DFT results

* y-yttrium pyrosilicate: r2SCAN lattice constant a 5.038 Å, lattice constant b 8.074 Å, lattice constant c 7.342 Å, density 4.064 g/cm³, mean distance to the nearest neighbour 1.725 Å, β of the conventional cell 108.8 °; vs experimental value: a = 5.036, b = 8.065, c = 7.327 Å (single crystal, single-crystal X-ray diffraction, on the paper's own axes); Y2Si2O7 (phase not stated): density = 4.06 g/cm³
* 3R-molybdenum diselenide, (0001) in-plane biaxial strain of -0.75%: GFN1-xTB (tight binding) (remark: doubtful: it relaxed to a cell whose proportions differ from the given one's by over 8%) computed band gap 1.09 eV; vs experimental value: MoSe2 (R3m): optical gap = 1.54 eV (nanostructure, 1 layer, photoluminescence)
* ordered CuIn0.5Ga0.5O2 in No. 164, uniaxial [0001] strain of +1.5%, laterally clamped: PBEsol (remark: without LO-TO splitting) highest zone-center phonon 691 cm⁻¹
* Ga2AlPAs2 in C2, +0.75% biaxial strain in the (001) plane: PBEsol volume 22.0 Å³ per atom
* B2 RuNb: PBEsol (remark: doubtful: the cell is unstable against strain in DFT) elastic constant C11 158.8 GPa, elastic constant C12 302.7 GPa, elastic constant C44 79.10 GPa
* CuAgTi2 in No. 99: PBE formation energy -0.08 eV per atom
* ordered Sn0.25Si0.25Ge0.5 in No. 156, uniaxial [1-100] strain of +2.4%: PBE energy relative to the unstrained cell 4.143 meV/atom, uniaxial stress, positive in tension 2.191 GPa
* Be3B2O6 in P42/mnm, -2% uniaxial strain along [100]: PET-OMat-S+D3(BJ) (machine-learned potential) volume 6.9 Å³ per atom
* titania (TiO2) in No. 137, at p = 10 GPa: PBE enthalpy relative to the P21/c structure 85.39 meV/atom
* H2CdGeO4 in No. 6: SevenNet-l3i5 (machine-learned potential) formation energy -1.23 eV per atom
* Bi4PO4Cl in No. 12, (001) in-plane biaxial strain of -1%: PBE volume 19.2 Å³ per atom
* ZnCd2NiMg2 in No. 22: PET-OMat-S (machine-learned potential) (remark: without LO-TO splitting) highest zone-center phonon 275 cm⁻¹
* mercuric sulfate (HgSO4) in No. 216: PBE electron effective mass 0.44 electron masses
* Hf3Zr2C5 in R-3m, +2% uniaxial strain along [0001], other dimensions held: SCAN density of states within about 0.2 eV of the Fermi level 0.130 states/eV per atom
* tetragonal PbTiO3 in P4mm, +0.8% biaxial strain in the (001) plane: GW (G0W0 from PBE) computed band gap 3.39 eV
* MnInO3 in No. 194, without spin polarization: PBEsol computed band gap 0.00 eV
* Pb2BiTaO6 in Pmm2: rev-vdW-DF2 electron effective mass 0.54 electron masses
* In4N3As in No. 25, at p = 20 GPa: PBEsol longest distance from In to its first shell of neighbours 2.108 Å, change in volume -13.02 %
* CsCl-type RbBr in Pm-3m, +1.5% uniaxial strain along [110]: PBEsol density 4.039 g/cm³, mean distance to the nearest neighbour 3.509 Å, shortest distance from Rb to its first shell of neighbours 3.509 Å, longest distance from Rb to its first shell of neighbours 3.561 Å, mean transverse strain -0.404 %; vs experimental value: unstrained RbBr (NaCl structure, Fm-3m): density = 3.349 g/cm³ (298 K, X-ray density, X-ray diffraction)
* Li2PNO2 in No. 36, (010) in-plane biaxial strain of +1%: revPBE+D3(BJ) volume 9.5 Å³ per atom
* LaYV2O6 in P-3m1, no spin: PBEsol lattice constant a 3.536 Å, lattice constant c 11.83 Å, density 5.519 g/cm³, mean distance to the nearest neighbour 2.009 Å
* AlInGa2P3As in Imm2: GFN1-xTB (tight binding) energy relative to the Pm order 0.765 meV/atom
* KH2PO3S in Cm, +3% biaxial strain in the (100) plane: HSE06@PBE computed band gap 5.86 eV
* diaspore-type ScHO2: MACE-MPA-0+D3(BJ) (machine-learned potential) energy relative to the R-3m structure -55.15 meV/atom